DFT results

GeBiGaS4 (I-4m2), at 0.5 GPa by PBEsol (remark: doubtful) => near-Fermi-level density of states (DOS, window half-width ≈ 0.2 eV) 0.150 states/eV per atom
CsO3Cl (R3m), -0.75% biaxial strain in the (11-20) plane by PBE+D3(BJ) => energy difference ΔE with respect to the unstrained lattice 0.223 meV per atom, average in-plane stress (tensile positive) -0.235 GPa
TiSiO4 (Cmmm) by PBE => harmonic average of the effective mass of holes over crystal directions 1.880 m_0, Hill-averaged shear modulus GH 144.5 GPa, Young's modulus E in the Hill approximation 360.0 GPa, isotropic Poisson ratio (VRH) 0.245, longitudinal sound speed in the polycrystalline material 10.18 km s⁻¹
In3NTe3 (P-62m) by PET-OMat-S (machine-learned potential) => frequency of the lowest Γ-point optical mode (negative values denote imaginary frequencies) -84.01 1/cm
BaSrTi2O6 (Fm-3m), +2.4% biaxial strain in the (110) plane, other dimensions held by LDA => energy difference ΔE with respect to the unstrained lattice 18.38 meV per atom, average in-plane stress (tensile positive) 10.16 GPa
2H-WSe2, -3% biaxial strain in the (0001) plane by LDA => electron effective mass m* 0.35 m_0
HfTaN (Pm), Pm order with 50% unlike pairs by LAK (remark: doubtful: it includes the strain energy of another functional's geometry) => E_form -1.13 eV per atom
GeZnSeTe (P-6m2) by LDA (remark: doubtful) => near-Fermi-level density of states (DOS, window half-width ≈ 0.2 eV) 0.148 states/eV per atom
MgCd4ZnS6 (P3m1), -1.2% biaxial strain in the (10-10) plane by vdW-DF2 => electron effective mass m* 0.16 m_0
ZrSe (P6_3/mmc) by LDA (remark: doubtful) => mean Fermi speed 3.815 10⁵ m/s
MoWO6 (P4mm), -2.4% biaxial strain in the (001) plane by PBE => volume per atom 14.4 A^3/atom
MgZnO2 (P-6m2) by GW (G₀W₀@PBE) => computed minimum direct band gap 3.752 eV; vs observed: MgZnO2 (alloy, P63mc): band gap = 4.5 eV (film)